Computed values

## SrFe3Cr9O19 (strontium iron chromium oxide) (P6_3/mmc)
r²SCAN+U shifted to the HSE06 gap results
refractive index n (λ → ∞): 2.32
optical dielectric constant: 5.37
n at 589 nm: 2.63
birefringence in the long-wavelength limit: 0.058
589 nm birefringence: 0.042
direct absorption onset at α = 1 μm⁻¹: 2.12 eV

## MgZnZrO4 (Imma)
r²SCAN shifted to the HSE06 gap results
refractive index n (λ → ∞): 1.91
optical dielectric constant: 3.65
n at 589 nm: 1.94
birefringence in the long-wavelength limit: 0.086
589 nm birefringence: 0.092
Abbe number: 40

## K2InGaBr4 (potassium indium gallium bromide) (P2/m)
r²SCAN+rVV10 shifted to the HSE06 gap results
refractive index n (λ → ∞): 1.94
optical dielectric constant: 3.78
n at 589 nm: 2.02
birefringence in the long-wavelength limit: 0.001
589 nm birefringence: 0.002
Abbe number: 16

## LiSrPuO5 (C2/c)
r²SCAN shifted to the HSE06 gap results
refractive index n (λ → ∞): 2.06
optical dielectric constant: 4.26
n at 589 nm: 2.16
birefringence in the long-wavelength limit: 0.044
589 nm birefringence: 0.025
Abbe number: 13

## PaNH2 (Pmmn)
r²SCAN shifted to the HSE06 gap results
refractive index n (λ → ∞): 3.33
optical dielectric constant: 11.1
n at 589 nm: 3.44
birefringence in the long-wavelength limit: 0.218
589 nm birefringence: 0.020
direct absorption onset at α = 1 μm⁻¹: 1.05 eV

## tin monosulfide (P-1)
r²SCAN+rVV10 shifted to the HSE06 gap results
refractive index n (λ → ∞): 3.51
optical dielectric constant: 12.3
n at 589 nm: 4.68
birefringence in the long-wavelength limit: 0.338
589 nm birefringence: 0.676
direct absorption onset at α = 1 μm⁻¹: 1.63 eV
expt.: SnS (Pnma): electronic permittivity = 14 (single crystal, along c, 300 K, oscillator fit to polarised far-infrared reflectivity); SnS (orthorhombic): refractive index = 3.6 (single crystal, infrared, extrapolated to zero wavelength, excluding lattice and free-carrier parts, infrared reflection)

## C8H11N3O4 (P21)
r²SCAN+rVV10 shifted to the HSE06 gap results
refractive index n (λ → ∞): 1.76
optical dielectric constant: 3.08
n at 589 nm: 1.81
birefringence in the long-wavelength limit: 0.155
589 nm birefringence: 0.174
Abbe number: 18

## Rb3TlW2S8 (P-3m1)
r²SCAN+rVV10 shifted to the HSE06 gap results
refractive index n (λ → ∞): 2.34
optical dielectric constant: 5.46
n at 589 nm: 2.66
birefringence in the long-wavelength limit: 0.001
589 nm birefringence: 0.095
direct absorption onset at α = 1 μm⁻¹: 2.60 eV